Computed values

At the SevenNet-0+D3(BJ) (machine-learned potential) level, KLiNb<sub>2</sub>O<sub>6</sub> (R3) shows a cell volume per atom of 13 A^3/atom.
According to PW91, B3 magnesium telluride has a cell volume per atom of 35 A^3/atom. Experimentally, MgTe (P63mc) has a volume of 32.42 Å³/atom (diffraction).
According to PBE, Ru<sub>4</sub>Mn (R-3m) (P = 4.5 GPa) has a cell volume per atom of 13 A^3/atom.
According to PET-OMAD-S (machine-learned potential), SiTa (I-4m2) has a cell volume per atom of 16 A^3/atom.
According to PBE, Tm<sub>3</sub>Fe<sub>4</sub>Ge<sub>4</sub> (Immm) has a cell volume per atom of 17 A^3/atom.
According to LDA, GaB3N2As2 (Pmm2) (at 4 GPa) has a cell volume per atom of 12 A^3/atom.
According to PBEsol, MgZnO<sub>2</sub> (Cm) ((001)-plane biaxial strain: -3%) has a cell volume per atom of 12 A^3/atom.
According to PBEsol, CsCl-type thallous bromide (Pm-3m) has a cell volume per atom of 30 A^3/atom. Measurements on it find a volume of 31.52 Å³/atom (diffraction).
At the PBEsol level, FeNiSi<sub>2</sub> (Pmn2<sub>1</sub>) shows a cell volume per atom of 12 A^3/atom.
At the PBE level, Hf<sub>3</sub>CN<sub>2</sub> (Cmcm) shows a cell volume per atom of 12 A^3/atom.
According to SevenNet-0 (machine-learned potential), HfMoTiN<sub>3</sub> (Imm2) has a cell volume per atom of 10 A^3/atom.
According to LDA, CdZnSSe (Pmm2) ((010)-plane biaxial strain: +1%) has a cell volume per atom of 23 A^3/atom.
According to PBE, hexagonal cadmium telluride (Cmc21 symmetry before relaxation) has a cell volume per atom of 36 A^3/atom. As measured, CdTe (F-43m) has a volume of 34.01 Å³/atom (diffraction).
According to PET-OMat-S (machine-learned potential), MnFeCoNi (Pmm2) ((001)-plane biaxial strain: +1.6%) has a cell volume per atom of 11 A^3/atom.
At the PET-OMAD-S (machine-learned potential) level, SrHg4S5 (R-3m) shows a cell volume per atom of 21 A^3/atom.
According to r2SCAN, magnesium tin nitride (R3m) has a cell volume per atom of 14 A^3/atom.
At the MACE-MPA-0 (machine-learned potential) level, CuO2 (Fd-3m) shows a cell volume per atom of 12 A^3/atom. When CuO2 (Fmmm) is measured, the volume is 18.93 Å³/atom (diffraction).
According to MACE-MPA-0 (machine-learned potential), Ta3Nb4VC4 (P3m1) has a cell volume per atom of 14 A^3/atom.
According to PBEsol, Ca<sub>2</sub>PbHfO<sub>6</sub> (I4/m) has a cell volume per atom of 13 A^3/atom.
At the PBE+D3(BJ) level, Hf<sub>2</sub>S<sub>3</sub>Se (P3m1) ((0001)-plane biaxial strain: -1.5%) shows a cell volume per atom of 22 A^3/atom.
According to LDA, Hf<sub>3</sub>In<sub>2</sub>Ga<sub>3</sub> (P-6m2) has a cell volume per atom of 19 A^3/atom.
According to MACE-MPA-0 (machine-learned potential), magnesium antimonate (Cmmm) has a cell volume per atom of 12 A^3/atom. Measurements on MgSb2O6 (P42/mnm) find a volume of 10.97 Å³/atom (diffraction).
According to WC, PbSi<sub>4</sub> (R3m) has a cell volume per atom of 24 A^3/atom.
At the PET-OMat-S (machine-learned potential) level, Fe<sub>2</sub>Co<sub>3</sub>Pt (Cmmm) shows a cell volume per atom of 12 A^3/atom.
At the PET-OMAD-S (machine-learned potential) level, CuIn<sub>5</sub>Se<sub>8</sub> (P-42m) ((001)-plane biaxial strain: -2%) shows a cell volume per atom of 27 A^3/atom.
At the r2SCAN level, Ti<sub>3</sub>MoAl<sub>8</sub> (Imm2) ((001)-plane biaxial strain: +1.5%) shows a cell volume per atom of 16 A^3/atom.
At the rev-vdW-DF2 level, paraelectric antimony sulfide iodide (uniaxial [010] strain of -1.2%) shows a cell volume per atom of 30 A^3/atom. Measurements on unstrained SbSI (Pnma) find a volume of 29.49 Å³/atom (diffraction).
According to AM05, t-tellurium has a cell volume per atom of 32 A^3/atom. Measurements on it find a volume of 33.94 Å³/atom (diffraction).
According to PBE, Sr2In2AlPb (P3m1) (+2.4% uniaxial strain along [1-100]) has a cell volume per atom of 31 A^3/atom.
According to PBE+U, Li<sub>6</sub>MnV<sub>2</sub>F<sub>18</sub> (P1) has a cell volume per atom of 11 A^3/atom.
At the PBEsol level, BaPbZnO<sub>3</sub> (Imm2) (P = 2.5 GPa) shows a cell volume per atom of 16 A^3/atom.
According to r2SCAN, TiSiO4 (P-3m1) (at 2 GPa) has a cell volume per atom of 20 A^3/atom.